Crystal  Symmetry  Case  Theory  Remark  Result  measured
intermetallic RhCoCuAl  F-43m, no. 216  -  PBEsol  -  lowest optical phonon frequency at Γ (imaginary shown as negative) 187.9 1/cm  -
Bi2InSbTe6  -  2D sheet, ε_biax = +1.5% in plane  r2SCAN  doubtful  CBM depth below vacuum 4.95 eV  -
lead niobium zirconium oxide Pb2NbZrO6  Fm-3m, no. 225  -  PBE  -  theoretical band gap 0.00 eV  -
InGaPBi  R3m, no. 160  -  PET-OMat-S (machine-learned potential)  -  lowest optical phonon frequency at Γ (imaginary shown as negative) 39.22 1/cm  -
indium gallium sulfide InGaS3  R3c, no. 161  sheared by +3% between the [11-20] and [1-100] axes  PBE  -  energy relative to the unstrained structure 1.284 meV per atom; shear stress 0.650 GPa  -
lead cadmium sulfide PbCd2S3  Cc, no. 9  -3.6% [010] uniaxial strain  SevenNet-l3i5 (machine-learned potential)  -  energy relative to the unstrained structure 1.136 meV per atom; tension-positive uniaxial stress -0.306 GPa  -
cesium lead zinc bromide Cs2PbZnBr6  P4/mmm, no. 123  -  PET-OMat-S (machine-learned potential)  -  lowest optical phonon frequency at Γ (imaginary shown as negative) -120.0 1/cm  -
TaW2  Fmmm  -1.2% biaxial strain in the (001) plane  EAM (force field)  -  energy relative to the unstrained structure 7.218 meV per atom; mean in-plane stress σ∥ (positive = tensile) -5.998 GPa  -
zirconium tungsten nitride ZrW5N6  C2/m, no. 12  -  PBE  -  electronic DOS in a window of about ±0.4 eV centered on the Fermi energy 0.426 states/eV per atom  -
magnesium bromide  -  2D sheet  HSE06@PBE  -  ionization energy 8.13 eV  -
tungsten molybdenum silicide W3MoSi8  C2/m, no. 12  -  PBE  -  volume per atom 13.6 Å^3/atom  -
CdZnSeO  I212121, no. 24  -  PBEsol  -  volume per atom 18.9 Å^3/atom  -
SiH  P-3m1, no. 164  -  LDA  -  single-crystal elastic constant C33 16.86 GPa; single-crystal elastic constant C44 14.05 GPa; Poisson's ratio from the Hill-averaged bulk and shear moduli 0.186  -
lead hafnium sulfide PbHfS3  Pm-3m, no. 221  -  r2SCAN  -  volume per atom 24.1 Å^3/atom  PbHfS3 (Pnma): volume = 23.40 Å³/atom (diffraction)
titanium niobium germanide TiNbGe2  Amm2, no. 38  +1.5% (100) biaxial strain  PBEsol  -  d_max from Ti to its first coordination shell 3.106 Å; out-of-plane strain normal to (100) -1.262 %  -
elpasolite K2LiFeF6  Fm-3m, no. 225  -  PBE+U  -  volume per atom 13.5 Å^3/atom  -